{"formula": "GeSe₂Sn", "sg": "Cmc2₁, No. 36", "xc": "rev-vdW-DF2", "calculated bandgap [eV]": 0.22}
{"formula": "BiGeSbTe₄", "sg": "I-4m2, No. 119", "xc": "HSE06 hybrid DFT", "calculated bandgap [eV]": 0.00, "measured": "BiGeSbTe4 (trigonal, R-3m): band gap 0.2 eV"}
{"formula": "alpha-O₂Te", "xc": "GW (G0W0 from PBE)", "calculated bandgap [eV]": 3.91, "measured": "optical gap 3.75 eV (α)"}
{"formula": "Ge₂Si₃", "sg": "Imm2, No. 44", "case": "+1% uniaxial strain along [001], other dimensions held", "xc": "SCAN", "calculated bandgap [eV]": 0.66}
{"formula": "Al₂AsB₂N₃", "sg": "P-6m2, No. 187", "case": "on the lattice of Al2B2N3P", "xc": "HSEsol", "calculated bandgap [eV]": 0.16}
{"formula": "Hg4SSe3", "sg": "P3m1", "case": "+1.2% biaxial strain in the (0001) plane", "xc": "HSE06 hybrid DFT", "calculated bandgap [eV]": 0.00}
{"formula": "Sc2GaN3", "sg": "P-3m1", "case": "on the lattice of Sc2AlN3", "xc": "LDA (VWN)", "calculated bandgap [eV]": 0.66}
{"formula": "α-GaN", "xc": "GW (G0W0 from PBE)", "calculated bandgap [eV]": 2.91, "measured": "band gap 3.4 eV (wurtzite, optical)"}
{"formula": "Br₃Cl₃Cs₂Ge₂", "sg": "P-4m2, No. 115", "xc": "HSE06@PBE", "calculated bandgap [eV]": 1.63}
{"formula": "In2Al2AsSb3", "sg": "Pmm2", "case": "+1.6% biaxial strain in the (100) plane", "xc": "HSE06 hybrid DFT", "calculated bandgap [eV]": 0.69}
{"formula": "TiSSe", "case": "sheet, +3% uniaxial strain in its plane, at right angles to a shortest lattice vector", "xc": "DFT (PBEsol)", "calculated bandgap [eV]": 0.00}
{"formula": "LaO₆Sc₂Y", "sg": "Pm, No. 6", "xc": "SCAN", "calculated bandgap [eV]": 3.71}
{"formula": "GePd₈Si₃", "sg": "Pm, No. 6", "xc": "PW91", "calculated bandgap [eV]": 0.00}
{"formula": "hexagonal close-packed Al", "case": "+1% biaxial strain in the (0001) plane, other dimensions held", "xc": "rVV10", "calculated bandgap [eV]": 0.00, "measured": "unstrained Al (phase not stated): band gap 0 eV (a metal, no gap)"}
{"formula": "Al₃GaN₆Sc₂", "sg": "Amm2, No. 38", "xc": "DFT (PBEsol)", "calculated bandgap [eV]": 1.51}
{"formula": "Bi₃Sb₅", "sg": "Cm, No. 8", "xc": "DFT-LDA", "calculated bandgap [eV]": 0.00}
{"formula": "Be₃Ti", "sg": "R-3m, No. 166", "case": "+0.8% uniaxial strain along [11-20]", "xc": "DFT (PBEsol)", "calculated bandgap [eV]": 0.00}
{"formula": "Mo6PbSe4S4", "sg": "P-1", "case": "+1% biaxial strain in the (001) plane, other dimensions held", "xc": "WC", "calculated bandgap [eV]": 0.00}
{"formula": "cristobalite-type AsBO₄", "sg": "I-4, No. 82", "case": "-1.5% biaxial strain in the (001) plane", "xc": "PBE+D3(BJ)", "calculated bandgap [eV]": 4.22}
{"formula": "AlAs₅Ga₅N", "sg": "Pm, No. 6", "xc": "DFT (PBE)", "calculated bandgap [eV]": 0.00}
{"formula": "B₂NP", "sg": "P-4m2, No. 115", "xc": "GW (G0W0 from PBE)", "calculated bandgap [eV]": 1.27}
{"formula": "CdGeSb₂Se₅", "sg": "P3m1, No. 156", "xc": "HSE06@PBE", "remark": "doubtful: the step to a band edge, which was taken from another method's bands, may not hold here", "calculated bandgap [eV]": 0.51}
{"formula": "HfZrO4", "sg": "P-4m2", "case": "at 4 GPa", "xc": "DFT-LDA", "calculated bandgap [eV]": 4.20}
{"formula": "BiSbSeTe₂", "sg": "Cm, No. 8", "case": "+1.5% biaxial strain in the (001) plane", "xc": "HSE06@PBE", "calculated bandgap [eV]": 0.60}